DFT results

optB88-vdW predicts that ZrNbMoPd in No. 216 has a V/N of 17.6 Å³ per atom.
r2SCAN+rVV10 predicts that WF3 in C2/m has a calculated band gap E_g of 0.64 eV.
DFT (LDA) gives NbRu2Al in No. 225 (+1.6% strain applied along the [001] axis) a density of states within about 0.2 eV of the Fermi energy of 0.087 states/eV per atom, a strain energy E_s of 3.786 meV atom⁻¹ and an axial stress under uniaxial loading (tensile positive) of 5.343 GPa.
SevenNet-0 (machine-learned potential) predicts that AgICl6 in No. 225 has a bulk modulus B of 27 GPa.
DFT (r2SCAN) predicts that MgHfRuAu in No. 216 has a V/N of 17.0 Å³ per atom.
hybrid DFT (HSE06) predicts that RbSbTe2 in No. 160 (constrained to the KSbTe2 lattice) has a calculated direct gap E_g,dir of 1.658 eV.
DFT (r2SCAN) predicts that Cd3HgSb4As4 in No. 160 (biaxially strained by +4.5% in the (0001) plane) has a wavenumber of the lowest-lying optical phonon at the Brillouin zone centre (negative if imaginary) of 33.28 cm⁻¹.
DFT (LDA) gives cadmium orthosilicate (Cd2SiO4) in No. 12 an E_form of -1.93 eV/atom.
Experiment gives PdSe2 (orthorhombic puckered pentagonal layered, Pbca) at ambient pressure a highest zone-centre phonon of 271.5 cm⁻¹ (300 K, Raman). DFT (PBEsol) predicts that 1T-palladium diselenide (at a pressure of 15 GPa) (remark: without LO-TO splitting) has an ω_max(Γ) of 257 cm⁻¹.
HISS predicts that Rh3PdGa2 in No. 10 has a density of states within about 0.2 eV of the Fermi energy of 0.383 states/eV per atom.
DFT (LDA) predicts that Tl2BaCd2O4 in No. 12 (remark: doubtful: it includes the strain energy of another functional's geometry) has an E_form of -1.33 eV/atom.
Measurements on unstrained AlN (P63mc) find a volume of 10.43 Å³/atom (diffraction). hybrid DFT (HSE06) gives AlN in F-43m (-3% uniaxial strain along [110]) a V/N of 10.2 Å³ per atom.